Simulation summary

formula, symmetry, case, measured, functional, remark, result
tetragonal InTi8, I4/mmm, -, -, mBEEF, -, density of states within about 0.2 eV of the Fermi energy 1.100 states/eV per atom
ZrV2C, Cmcm, +2.4% biaxial strain in the (010) plane, -, DFT (PBEsol), -, density of states within about 0.2 eV of the Fermi energy 0.786 states/eV per atom; strain energy 18.18 meV per atom; average in-plane stress (tensile positive) 9.502 GPa
tetragonal Hf2TiLiO6, I4/m, -, -, DFT (PBEsol), -, density of states within about 0.2 eV of the Fermi energy 0.399 states/eV per atom
tetragonal Al4FeMn3, P4/mmm, "ε_[001] = -4.5%, uniaxial", -, PBEsol+SOC, -, density of states within about 0.2 eV of the Fermi energy 0.893 states/eV per atom; maximum spin magnetic moment on a single atom 2.016 Bohr magnetons; largest absolute orbital contribution to an atom's magnetic moment 0.053 Bohr magnetons
cubic CuSbF6, Fm-3m, -, -, r2SCAN meta-GGA, doubtful, density of states within about 0.2 eV of the Fermi energy 0.292 states/eV per atom
trigonal MoHfSnS6, P3m1, -, -, DFT (PBEsol), -, density of states within about 0.2 eV of the Fermi energy 0.211 states/eV per atom
D03 Fe3Si, -, "ε_[111] = -4.5%, uniaxial", "unstrained Fe3Si (Fm-3m): ordered moment 2.2 μB (for Fe, the larger of two, with eight Fe neighbours)", DFT-LDA, -, density of states within about 0.2 eV of the Fermi energy 1.083 states/eV per atom; mean Fermi velocity ⟨vF⟩ 1.580 10⁵ m/s; spin polarization P close to the Fermi level 47.24 %; maximum spin magnetic moment on a single atom 2.274 Bohr magnetons
rhombohedral Cr2Ti2HfN5, R3m, -, -, LDA (VWN), -, density of states within about 0.2 eV of the Fermi energy 0.408 states/eV per atom; spin polarization P close to the Fermi level -2.41 %; maximum spin magnetic moment on a single atom 2.086 Bohr magnetons
trigonal In2Li2YCa, P-3m1, -, -, DFT-LDA, -, density of states within about 0.2 eV of the Fermi energy 0.692 states/eV per atom
tetragonal CuCo2, I4/mcm, -, -, DFT (PBEsol), -, density of states within about 0.2 eV of the Fermi energy 1.106 states/eV per atom; spin polarization P close to the Fermi level -70.49 %; maximum spin magnetic moment on a single atom 1.685 Bohr magnetons
trigonal In2Ni3, P-3m1, -, -, WC, -, density of states within about 0.2 eV of the Fermi energy 0.815 states/eV per atom
orthorhombic ScSr4Ba, Amm2, -, -, BEEF-vdW, -, density of states within about 0.2 eV of the Fermi energy 2.165 states/eV per atom
tetragonal AgCu5Se, P4/mmm, -, -, SG4, -, density of states within about 0.2 eV of the Fermi energy 0.384 states/eV per atom
monoclinic Al2InNSb2, Cm, -, -, OFR2, -, density of states within about 0.2 eV of the Fermi energy 0.243 states/eV per atom
orthorhombic CuCaO2, Cmmm, (010) in-plane biaxial strain of -3%, -, OFR2, -, density of states within about 0.2 eV of the Fermi energy 0.269 states/eV per atom
monoclinic MoTi2SiGe5, C2, -, -, HSE06 hybrid DFT, -, density of states within about 0.2 eV of the Fermi energy 0.234 states/eV per atom
orthorhombic PtMn2Sc3Ge3, Amm2, ferromagnetic, -, r2SCAN meta-GGA, -, density of states within about 0.2 eV of the Fermi energy 0.471 states/eV per atom; spin polarization P close to the Fermi level 4.33 %; maximum spin magnetic moment on a single atom 3.722 Bohr magnetons
Zr6CSn, R-3, -, -, DFT-LDA, -, density of states within about 0.2 eV of the Fermi energy 0.943 states/eV per atom
rhombohedral Al4AuNi2, R-3m, lattice fixed to that of Ni2CuAl4, -, HSE06 hybrid DFT, -, density of states within about 0.2 eV of the Fermi energy 0.345 states/eV per atom
hexagonal Cd2RuZr6, P-62m, -, -, HSE06 hybrid DFT, -, density of states within about 0.2 eV of the Fermi energy 0.707 states/eV per atom; G_Hill 36.05 GPa; E_Hill 96.25 GPa; c11 148.3 GPa; c12 81.68 GPa; c13 64.99 GPa
orthorhombic Sn2CuTe3, Immm, "ε_[100] = +1.2%, uniaxial", -, DFT-LDA, -, density of states within about 0.2 eV of the Fermi energy 0.416 states/eV per atom
tetragonal FeZn3S4, I-42m, -, -, TM, -, density of states within about 0.2 eV of the Fermi energy 0.535 states/eV per atom; spin polarization P close to the Fermi level -99.99 %; maximum spin magnetic moment on a single atom 3.261 Bohr magnetons
orthorhombic AlTaGe, Cmcm, -, -, DFT (PBEsol), -, density of states within about 0.2 eV of the Fermi energy 0.274 states/eV per atom
hexagonal ordered Nb2In0.5Al0.5C, P-6m2, -, -, WC, -, density of states within about 0.2 eV of the Fermi energy 0.441 states/eV per atom
orthorhombic PtPu, Cmcm, -, -, r2SCAN meta-GGA, -, density of states within about 0.2 eV of the Fermi energy 1.409 states/eV per atom; mean Fermi velocity ⟨vF⟩ 2.415 10⁵ m/s; spin polarization P close to the Fermi level 65.64 %; maximum spin magnetic moment on a single atom 5.094 Bohr magnetons
tetragonal Cd4Au5, I4/mmm, -, -, DFT (PBEsol), -, density of states within about 0.2 eV of the Fermi energy 0.295 states/eV per atom
LaZnAl, P63mc, +2.25% shear strain between [11-20] and [1-100], -, DFT (PBEsol), "doubtful: the average over energy may be far from the value at the Fermi level itself, and can even change the other way", density of states within about 0.2 eV of the Fermi energy 0.268 states/eV per atom
tetragonal PtCo2FeN, P4/mmm, (001) in-plane biaxial strain of -1%, -, DFT-LDA, -, density of states within about 0.2 eV of the Fermi energy 0.983 states/eV per atom; spin polarization P close to the Fermi level -40.02 %; maximum spin magnetic moment on a single atom 2.366 Bohr magnetons; strain energy 3.704 meV per atom; average in-plane stress (tensile positive) -5.763 GPa
tetragonal IrMn4Ta5, P4/mmm, -, -, HLE17, -, density of states within about 0.2 eV of the Fermi energy 0.684 states/eV per atom
hexagonal Pd3YbB2, P6/mmm, -, -, MS2, -, density of states within about 0.2 eV of the Fermi energy 0.332 states/eV per atom
tetragonal Ga2Ni4FeMn, P4/mmm, "+3% strain along the [001] axis, no transverse cell relaxation", -, HISS, doubtful: it relaxed to a cell whose proportions differ from the given one's by over 8%, "density of states within about 0.2 eV of the Fermi energy 0.198 states/eV per atom; spin polarization P close to the Fermi level 20.87 %; maximum spin magnetic moment on a single atom 4.228 Bohr magnetons; strain energy 7.400 meV per atom; σ (uniaxial, tension positive) 6.442 GPa"
purple plague (AuAl2), Fm-3m, +1.5% shear strain between [001] and [110], -, AM05, -, density of states within about 0.2 eV of the Fermi energy 0.302 states/eV per atom; mean Fermi velocity ⟨vF⟩ 10.93 10⁵ m/s